[PBE+D3(BJ)] SiSe2 [P63/mmc]: average volume per atom = 19.7 Å³/atom; vs experiment: SiSe2 (Ibam): volume = 28.25 Å³/atom (diffraction)
[r²SCAN] ZrHfTa2Si2 [Amm2], at a pressure of 6 GPa: average volume per atom = 17.1 Å³/atom
[PET-OMat-S (machine-learned potential)] Ga2InPAs2 [I-4m2]: average volume per atom = 24.6 Å³/atom
[GGA-PBEsol] MgZnSe2 [R-3m]: average volume per atom = 19.3 Å³/atom
[GGA-PBEsol] HfVO4 [Pc], -1% biaxial strain in the (001) plane: average volume per atom = 10.3 Å³/atom
[MACE-MPA-0 (machine-learned potential)] LiC [Immm]: average volume per atom = 11.7 Å³/atom; vs experiment: volume = 11.99 Å³/atom (diffraction)
[GGA-PBE] InGaNSb [R3m], +0.8% biaxial strain in the (10-10) plane: average volume per atom = 22.7 Å³/atom
[rev-vdW-DF2] PbBr2 [Pnma]: average volume per atom = 36.4 Å³/atom